DFT results

TiCr<sub>2</sub>SiC<sub>4</sub> (P3m1); GGA-PBEsol; C<sub>33</sub> 267.2 GPa; C<sub>44</sub> 58.41 GPa; ν<sub>H</sub> 0.357; polycrystalline longitudinal elastic wave velocity v<sub>l</sub> 8.183 km/s; polycrystalline transverse sound velocity 3.862 km/s; θ<sub>D</sub> from the mean sound velocity 587.0 K
SrBiAsO<sub>6</sub> (P312), -1.2% biaxial strain in the (0001) plane; GGA-PBEsol; atomic volume 14 Å^3/atom
orthorhombic SrCdO2 (Pnma); r2SCAN meta-GGA; formation energy -2.1 eV per atom
CsPdBr3 (C2/m), +1.5% biaxial strain in the (100) plane; GGA-PBEsol; E<sub>strain</sub> 0.582 meV/atom; mean in-plane stress σ<sub>∥</sub> (positive = tensile) 0.164 GPa
Mg2Zn3SSe4 (Cm); DFT-LDA; atomic volume 23 Å^3/atom
Ga<sub>2</sub>GeS (R-3m); PET-OMat-S (machine-learned potential); C<sub>44</sub> 25.48 GPa; ν<sub>H</sub> 0.332; polycrystalline longitudinal elastic wave velocity v<sub>l</sub> 3.968 km/s; polycrystalline transverse sound velocity 1.990 km/s; θ<sub>D</sub> from the mean sound velocity 248.3 K
V<sub>5</sub>Pt (Cmmm); SevenNet-0 (machine-learned potential); atomic volume 14 Å^3/atom
Pt<sub>5</sub>Ag<sub>4</sub> (I4/mmm); MACE-MPA-0 (machine-learned potential); frequency of the highest optical mode at Γ in the computed cell 162.8 1/cm
NbAl (Pnma); PET-OMAD-S (machine-learned potential); atomic volume 16 Å^3/atom
Zr3Pd4Sb4 (I-42m); rev-vdW-DF2; atomic volume 23 Å^3/atom
CaLi<sub>2</sub>SiSTe<sub>3</sub> (Cm); r2SCAN meta-GGA; lowest zone-center optical phonon frequency (negative if imaginary) 65.07 1/cm; orientationally averaged electronic relative permittivity ε<sub>r</sub>,∞ 6.070; polarization-averaged long-wavelength refractive index 2.464
RbLiGeF<sub>6</sub> (P312); GGA-PBEsol; bulk modulus B<sub>0</sub> 28 GPa
Pt4Pd4ZnAg (C2/m); DFT-LDA (remark: doubtful: it includes the strain energy of another functional's geometry); formation energy -0.1 eV per atom
LaYCN<sub>2</sub>O<sub>2</sub> (P3m1); HISS+SOC; calculated smallest valence-to-conduction band gap at the same k-point 5.646 eV; arithmetic mean of the Voigt and Reuss shear moduli 31.10 GPa; Hill Young's modulus E<sub>H</sub> 85.92 GPa; C<sub>11</sub> 175.0 GPa; C<sub>12</sub> 89.86 GPa; C<sub>13</sub> 84.46 GPa
SrCaF<sub>2</sub> (R-3m); r2SCAN meta-GGA; lowest zone-center optical phonon frequency (negative if imaginary) 118.8 1/cm
SrAu2MgSn (I-4m2); GGA-PBEsol; electronic density of states near the Fermi level (within about 0.2 eV) 0.558 states/eV per atom; arithmetic mean of the Voigt and Reuss shear moduli 18.53 GPa; Hill Young's modulus E<sub>H</sub> 50.92 GPa; C<sub>11</sub> 78.09 GPa; C<sub>12</sub> 57.02 GPa; C<sub>13</sub> 61.09 GPa
SbNO (P32); r2SCAN meta-GGA; lowest zone-center optical phonon frequency (negative if imaginary) 111.5 1/cm
Pb<sub>4</sub>Cd<sub>2</sub>S<sub>3</sub>Se<sub>3</sub> (C2/m), +2.25% uniaxial strain along [010]; M06-HF; calculated band gap 5.6 eV
YPt<sub>2</sub>Ga<sub>3</sub> (P6/mmm); GGA-PBEsol; electronic density of states near the Fermi level (within about 0.2 eV) 0.354 states/eV per atom; arithmetic mean of the Voigt and Reuss shear moduli 61.37 GPa; Hill Young's modulus E<sub>H</sub> 161.0 GPa; C<sub>11</sub> 207.8 GPa; C<sub>12</sub> 89.96 GPa; C<sub>13</sub> 103.6 GPa
triclinic Ag2CuSbO4 (P1); RPA@r2SCAN (remark: doubtful: it includes the strain energy of another functional's geometry); formation energy -0.7 eV per atom
BeCd<sub>2</sub>ZnS<sub>4</sub> (R3m), +2.4% uniaxial strain along [11-20], other dimensions held; r2SCAN meta-GGA; lowest zone-center optical phonon frequency (negative if imaginary) 34.57 1/cm; orientationally averaged electronic relative permittivity ε<sub>r</sub>,∞ 5.368; polarization-averaged long-wavelength refractive index 2.317
CsGaSe<sub>2</sub>-mC16, on the lattice of CsAlSe2; HSEsol; calculated band gap 3.4 eV
BaPtZnGe<sub>2</sub> (I-4m2); HSE06 hybrid DFT; electronic density of states near the Fermi level (within about 0.2 eV) 0.328 states/eV per atom
Ag<sub>2</sub>In (Fd-3m); r2SCAN meta-GGA; atomic volume 20 Å^3/atom
Na<sub>4</sub>Be<sub>4</sub>AsP<sub>3</sub> (I4mm); GGA-PBEsol; formation energy -0.4 eV per atom
HfCoNiSi3 (R3m); GGA-PBEsol; formation energy -0.6 eV per atom
tetragonal SrTiO3 (I4/mcm), +2.4% shear strain between [110] and [001]; HSE06 hybrid DFT; calculated smallest valence-to-conduction band gap at the same k-point 3.351 eV; E<sub>strain</sub> 2.545 meV/atom; shear component of the stress tensor 2.912 GPa [lab value: unstrained SrTiO3 (perovskite, I4/mcm): band gap 3.26 eV (single crystal, 3 K, optical absorption)]
HfLi (P4/nmm); optPBE-vdW (remark: doubtful); ⟨v<sub>F</sub>⟩ 3.615 10⁵ m/s
alpha-mercury sulfide; GGA-PBEsol (remark: without LO-TO splitting); top zone-centre optical mode 330 1/cm [lab value: highest zone-centre phonon 347.6 cm⁻¹ (cinnabar, powder, Raman spectroscopy)]
BaAs<sub>2</sub>P (C2/m); PET-OMAD-S (machine-learned potential); arithmetic mean of the Voigt and Reuss shear moduli 21.14 GPa; Hill Young's modulus E<sub>H</sub> 53.89 GPa; ν<sub>H</sub> 0.275; polycrystalline longitudinal elastic wave velocity v<sub>l</sub> 3.665 km/s; polycrystalline transverse sound velocity 2.042 km/s; θ<sub>D</sub> from the mean sound velocity 228.4 K
ZnHg4SSe4 (Imm2); GGA-PBEsol; lowest zone-center optical phonon frequency (negative if imaginary) 15.28 1/cm
NbCoNiAl (F-43m); HSE06 hybrid DFT; net magnetic moment μ 0.6 Bohr magnetons per atom